When CsCl-type YCu (on the lattice of YZn) is calculated with optB86b-vdW (remark: without LO-TO splitting), the highest zone-center phonon is 121 cm-1.

We ran r2SCAN meta-GGA on wurtzite GaP (P63mc) (remark: without LO-TO splitting) and found that its highest zone-center phonon is 375 cm-1. Measurements on GaP (zinc blende, F-43m) find a highest zone-centre phonon of 367 cm⁻¹ (Raman spectroscopy).